Calculated properties

With r2SCAN-L, we obtain for monoclinic In2AlPAs2 [Pm, monoclinic] a median energy of optical transitions of 4.091 eV. Calculations on cubic SnTiBr6 [Fm-3m, cubic] with MGGAC yield a hole conductivity effective mass (directional harmonic mean) of 0.304 m_0 and a median energy of optical transitions of 3.062 eV. Calculations on trigonal Cs2NaMnH6 [P-3m1, trigonal] (-3% biaxial strain in the (0001) plane) with DFT-HSE06 (remark: doubtful: the k-points may have missed a band edge, or a crossing of bands) yield a theoretical bandgap of 2.72 eV. With MACE-MPA-0 (machine-learned potential), we obtain for tetragonal Y6Co4AgAu [I4/mmm, tetragonal] a ΔH_f of -0.29 eV per atom. With rev-vdW-DF2, we obtain for ilmenite lithium niobate a theoretical minimum direct band gap of 4.005 eV. In experiments on LiNbO3 (R3c), the smallest direct gap is 4.12 eV (optical absorption). Calculations on Hg2GeSe4 [I-42m] with GLLB-SC yield an effective mass of electrons of 0.12 m_0. Calculations on monoclinic ordered MnP0.25As0.75 [Pm, monoclinic] (+2.4% uniaxial strain along [001]) with PBEsol+DMFT yield a maximum PM-phase persistent d-shell moment of 1.476 μ_B, a maximum instantaneous local moment of a d shell of 2.345 μ_B and a quasiparticle mass enhancement factor m*/m_b of 2.953. Calculations on monoclinic AgH4C2N3Se2 [P2_1/c, monoclinic] (on the lattice of AgH4C2N3S2) with GW (G₀W₀@PBEsol) yield a theoretical bandgap of 3.12 eV.